{"formula": "RuTiO4(010) slab", "sg": "Cmmm, no. 65", "case": "t_film = 13.3 Å", "xc": "GGA-PBE", "mean density of states in a window of roughly ±0.2 eV centred on E_F [states/eV per atom]": 0.500, "spin polarization near E_F [%]": -21.58, "largest on-site spin moment [μ_B]": 0.945}
{"formula": "Rh3Pt5", "sg": "I4/mmm, no. 139", "case": "V_Pt^0 (next to 8 Pt and 4 Rh), in the platinum-rich limit, using a cell of 32 atoms", "xc": "MACE-MPA-0 (machine-learned potential)", "E_f [eV]": 1.04}
{"formula": "Pt2S2SeTe", "sg": "Cm", "case": "(010) surface, 3.8 Å film", "xc": "r²SCAN", "E_vac − E_CBM [eV]": 4.31}
{"formula": "PbO-type FeTe", "case": "2D sheet, 2 monolayers", "xc": "PBE+D3(BJ)", "average nearest-neighbor distance ⟨d_NN⟩ [angstrom]": 2.553, "thickness between the outermost atoms [angstrom]": 10.09, "average layer spacing d_avg [angstrom]": 6.377}
{"formula": "Li4Cl3F", "sg": "Pm-3m, no. 221", "xc": "GGA-PBEsol", "atomic volume [Å^3/atom]": 14.6}
{"formula": "TaS2", "sg": "R-3m", "xc": "optB88-vdW", "mean density of states in a window of roughly ±0.2 eV centred on E_F [states/eV per atom]": 0.543}
{"formula": "K4P3", "sg": "Cmcm, no. 63", "xc": "PET-MAD-S 1.6 (machine-learned potential)", "atomic volume [Å^3/atom]": 29.8, "experiment": "volume = 29.86 Å³/atom (diffraction)"}
{"formula": "GaIn2P3", "sg": "Imm2, no. 44", "xc": "HSE06@PBE", "computed direct band gap [eV]": 1.546}
{"formula": "ScYN2", "sg": "C2/m, no. 12", "case": "C_N (next to 2 Sc and 4 Y), with 25% carbon", "xc": "GGA-PBEsol", "remark": "doubtful", "M_tot per cell [μ_B]": 0.133, "largest on-site spin moment [μ_B]": 0.041}
{"formula": "Al2Ni(001) slab", "sg": "Immm, no. 71", "case": "t_film = 8.0 Å", "xc": "LDA", "mean density of states in a window of roughly ±0.2 eV centred on E_F [states/eV per atom]": 0.569}
{"formula": "W2NbSi6(001) slab", "sg": "C2/m, no. 12", "case": "t_film = 13.5 Å", "xc": "GGA-PBE", "E_surf [J/m²]": 2.51}
{"formula": "BiInBa2(010) slab", "sg": "Amm2, no. 38", "case": "t_film = 5.3 Å", "xc": "GGA-PBE", "E_surf [J/m²]": 0.54}